Calculated properties

| compound | space group | system | theory | remark | result | experiment |
|---|---|---|---|---|---|---|
| V2AlC MAX phase | P6_3/mmc | (10-10) biaxial strain, ε = -1% | HSE06 | - | DOS within ~0.2 eV of E_F 0.416 states/eV per atom; elastic strain energy 3.218 meV/atom; mean in-plane stress (negative in compression) -4.396 GPa | - |
| NiAg3In2 | P-3m1 | - | PBEsol | - | bulk modulus B 113 GPa | - |
| ordered Mg0.2Hg0.8S0.8Se0.2 | R3m | - | PBEsol | - | lowest optical-branch frequency at the BZ center (negative for an imaginary mode) 19.01 cm-1 | - |
| HfGe | Cmcm | - | TM | - | DOS within ~0.2 eV of E_F 0.312 states/eV per atom | - |
| SiO2 | Cc | (010) biaxial strain, ε_∥ = +1.6%, ε_⊥ = 0 | PBEsol | - | elastic strain energy 1.781 meV/atom; mean in-plane stress (negative in compression) 1.161 GPa | - |
| Cs2SrCaH6 | Fm-3m | - | PBEsol | without LO-TO splitting | highest optical phonon frequency at Γ 1255 cm-1 | - |
| BaPtSn3 | I4mm | - | r2SCAN | without LO-TO splitting | highest optical phonon frequency at Γ 167 cm-1 | - |
| BaMg4Sn2Si | P4/mmm | - | r²SCAN+SOC | - | DOS within ~0.2 eV of E_F 0.157 states/eV per atom | - |
| BaPdAgGa | R3m | - | PET-OMat-S (machine-learned potential) | - | elastic stiffness constant C44 12.90 GPa; Voigt-Reuss-Hill Poisson ratio ν_VRH 0.349; polycrystalline P-wave velocity 3.189 km s⁻¹; polycrystalline shear wave velocity 1.537 km s⁻¹; elastic-constant Debye temperature T_D 174.0 K | - |
| Hf2NbAl | P4/mmm | in the Hf2ZrAl lattice | HSE06 | - | DOS within ~0.2 eV of E_F 0.585 states/eV per atom; average electron speed at the Fermi level 4.005 10⁵ m/s | - |
| ordered SrBr0.75Cl1.25 | Pm | - | PBEsol | - | electron effective mass m* 0.37 m_0 | - |
| ordered Cs0.5Rb0.5AuBrF2 | Cm | - | PET-MAD-S 1.6 (machine-learned potential) | - | lowest optical-branch frequency at the BZ center (negative for an imaginary mode) 28.65 cm-1 | - |
| VAu4 | C2/m | - | optB88-vdW | - | total magnetic moment per atom 0.00 μB per atom | VAu4 (I4/m): saturation moment per atom = 0.2 μB (0 K, approximate value, ordered alloy) |
| BaGeS2 | Pm | - | PET-MAD-S 1.6 (machine-learned potential) | without LO-TO splitting | highest optical phonon frequency at Γ 344 cm-1 | - |
| AcAgOSe | P4/nmm | (110) biaxial strain, ε = +1.5% | HSE06 | - | computed lowest direct band-gap energy E_dir 1.920 eV | - |
| ZnReO3 | R-3 | - | HSE06 | - | formation energy from the elements -1.30 eV per atom | - |
| SnCd3SSe3 | R3m | - | MS0 | - | formation energy from the elements -0.44 eV per atom | - |
| rocksalt SnTe | - | (111) biaxial strain, ε_∥ = +2%, ε_⊥ = 0 | PBEsol | doubtful: the k-mesh, or the interpolation on it, may be too coarse | lowest optical-branch frequency at the BZ center (negative for an imaginary mode) -40.09 cm-1 | - |
| ordered PtS0.75Se0.5Te0.75 | P3m1 | - | rev-vdW-DF2 | - | formation energy from the elements 0.01 eV per atom | - |
| Ca2SnO4 | Pbam | (001) biaxial strain, ε = -1.5% | HSE06 | - | volume 12.7 Å^3/atom | unstrained Ca2SnO4 (Pbam): volume = 13.02 Å³/atom (diffraction) |
| P2Se | P2_1/m | - | r²SCAN+D3(BJ) | - | length of lattice vector a 5.267 angstrom; b 3.380 angstrom; c 7.439 angstrom; density ρ 3.708 g/cm^3; nearest-neighbor distance averaged over all atoms 2.271 angstrom; Se–neighbour distance averaged over the 2 closest atoms 2.314 angstrom | - |
| Li3SbSe2Te2 | Cmm2 | - | MACE-MPA-0 (machine-learned potential) | without LO-TO splitting | highest optical phonon frequency at Γ 334 cm-1 | - |
| Y2Pt2In | Immm | - | HSE06 | - | DOS within ~0.2 eV of E_F 0.419 states/eV per atom; Voigt–Reuss–Hill shear modulus 40.66 GPa; E_Hill 108.8 GPa; Voigt-Reuss-Hill Poisson ratio ν_VRH 0.338; polycrystalline P-wave velocity 4.004 km s⁻¹; polycrystalline shear wave velocity 1.983 km s⁻¹ | - |
| Hf3Co3Ni3In2Ga | Imm2 | - | r2SCAN | - | DOS within ~0.4 eV of E_F 0.287 states/eV per atom; electron spin polarization in an energy window around E_F 24.53 %; maximum spin magnetic moment on a single atom 1.541 μB | - |
| LuIn2Al | P4/mmm | - | PET-OMAD-S (machine-learned potential) | - | volume 21.6 Å^3/atom | - |
| SrCa5Se6 | C2/m | - | rSCAN | doubtful: it includes the strain energy of another functional's geometry | formation energy from the elements -2.31 eV per atom | - |
| AgAlS2 | P3m1 | (0001) biaxial strain, ε = +1.5% | PET-MAD-S 1.6 (machine-learned potential) | - | elastic strain energy 3.839 meV/atom; mean in-plane stress (negative in compression) 2.187 GPa | - |
| CaCu2SiSe4 | I-42m | - | PBEsol | - | volume 22.6 Å^3/atom | - |
| CsAuPbTe2 | Cmme | in the CsAuCdTe2 lattice | HSE06 | without LO-TO splitting | highest optical phonon frequency at Γ 191 cm-1 | - |
| Sc2InAl3N6 | P-3m1 | - | AM05 | - | electron effective mass m* 0.44 m_0 | - |
| Zr6GaGe | P-6m2 | - | N12 | - | formation energy from the elements -0.41 eV per atom | - |
| Al2NP | P3m1 | - | r²SCAN+D3(BJ) | - | volume 14.8 Å^3/atom | - |